Computed values

[VASP (PBEsol)] AlN–GaN alloy (4% GaN) doped with Mg to 10^16 cm⁻³ and grown at 1150 °C at anion share 1: acceptor energy level = 0.251 eV
[Quantum ESPRESSO (PBE)] 2e15 cm-3 doped 3C-SiC of thickness 10 µm: breakdown voltage = 725 V, maximum electric field at breakdown = 0.900 MV/cm, field strength for an electron impact ionisation rate of 10⁴ per cm = 1.01 MV/cm
[r2SCAN] LuBe2B2C in I4/mmm, no. 139: mass per unit volume = 6.30 g cm⁻³, cohesive energy (E_coh) = 5.59 eV atom⁻¹, total density of states (TDOS) at E_F = 0.306 per eV per atom
[HSE06 with charge correction, and PBE+U band edges corrected to HSE06] As incorporated into Al4Ga32N36: E_t − E_v = 0.6096 eV, E_em = 2.58 eV
[r2SCAN] BaPt in P63/mmc, no. 194: volume = 30.5 Å^3/atom; vs experiment: volume 30.01 Å³/atom (293 K, diffraction)
[r²SCAN+rVV10] ZrOI2 in R3m, no. 160: interlayer sliding barrier = 0.99 meV/Å², energy barrier for interlayer sliding at the more resistant gap if two exist = 0.99 meV/Å²
[r2SCAN] Pd4P(1 0 2) slab in P-421c, no. 114: surface energy per unit area = 1.42 J/m²
[r2SCAN] TiNbPt6 in P-6m2, no. 187, NM calculation: mass per unit volume = 17.70 g cm⁻³, cohesive energy (E_coh) = 6.45 eV atom⁻¹, total density of states (TDOS) at E_F = 0.777 per eV per atom
[r2SCAN] Ca2MgGe2O7 in P-421m, no. 113: volume = 13.7 Å^3/atom
[r²SCAN+rVV10] PbGe13O28 in Cmmm, no. 65: G-modulus = 134 GPa, Young modulus = 341 GPa
[r2SCAN] LuCuS2 in P3m1, (0001) surface (remark: may be polar): surface energy per unit area = 0.54 J/m²
[HSE (33% exact exchange) defect energies in mass action] AlSb–GaSb alloy (30% GaSb) doped with Be to 10^20.35 cm⁻³, grown at 700 °C, anion share 0.6 and a hydrogen partial pressure of 10^−3 bar, with a post-growth anneal at 350 °C: log₁₀ of the valence-band hole concentration in cm⁻³ = 20.33, log₁₀ of the concentration of compensating charges in cm⁻³ = 18.58, thermodynamic supersaturation = 0.466 eV
[HSE06] K2SnTe2 in Pnma, no. 62: calculated energy band gap = 1.61 eV
[r2SCAN] NbVO4F2 in P21, no. 4: formation energy = -2.77 eV atom⁻¹
[our DFT code (PBEsol)] Si: the Si(001) surface with 3 Si added, structure 4d17a4: energy referenced to the starting point = -0.23 eV
[PBE] CsTh2Pa2As5(0001) slab in R-3m, no. 166: surface energy per unit area = 0.33 J/m²
[r2SCAN] LiPbP3O9 in P-1, no. 2: volume = 12.7 Å^3/atom; vs experiment: volume 12.63 Å³/atom (diffraction)
[PBE] CsPa2Sc2As5 in R-3m, no. 166: formation energy = -1.05 eV atom⁻¹
[r2SCAN] LaRhGe3(1 0 0) slab in I4mm, no. 107: E_vac − E_F = 3.95 eV
[r2SCAN] Li2PO2N in Aem2, no. 39: calculated energy band gap = 6.27 eV
[r2SCAN] CsPt2Ge2 in I4/mmm, no. 139: formation energy = -0.50 eV atom⁻¹
[r²SCAN+rVV10] double perovskite Cs2NaErCl6 (remark: 4f levels left out): calculated energy band gap = 5.83 eV
[r²SCAN+rVV10] Rb3Sr2Al10Ge2 in I4/mmm, no. 139: formation energy = -0.22 eV atom⁻¹
[r2SCAN] cubic pyrochlore Ca2Ta2O7: formation energy = -3.31 eV atom⁻¹
[VASP (LAK)] Ga3InSb4 strained by −2.2% and capped with Al2In2AsSb3, cation layer first (remark: positive if it keeps its carrier in the second material): valence band edge offset = 0.368 eV, conduction band offset (CBO) = 0.0768 eV
[PBE] BaLa4Y5 in P-6m2: magnetic moment per atom = 0.00 μ_B/atom
[r²SCAN, of the electrons alone, at long wavelengths] ScO(OH) in Cmc21, no. 36: optical index n = 1.865, birefringence = 0.159
[HSE06 momentum matrix elements and transition energies] Ca-O defect in AlN: radiative electron capture coefficient = 3.43 10⁻¹³ cm³/s
[r2SCAN] RaBaO2 in Fd-3m: volume = 22.4 Å^3/atom
[VASP (PBEsol)] SiC (polytype 4H, dopant Ga, dopant concentration 10^18/cm³, growth temp. 1400 °C, anion share 1) (remark: an upper limit): log₁₀ of the concentration of compensating charges in cm⁻³ = 12
[r2SCAN] Ca3YNi6 in Cm, no. 8, H(i) center: E_bind (single H interstitial) = 0.48 eV, ΔV_rel(H_i) = 5.1 Å3, net cell magnetic moment change ΔM for one added H atom = 0.00 μB
[r²SCAN+rVV10] PdO2(0001) slab in P-3m1, no. 164: semilocal ionization energy = 7.75 eV, CBM depth below vacuum (semi-local functional) = 6.62 eV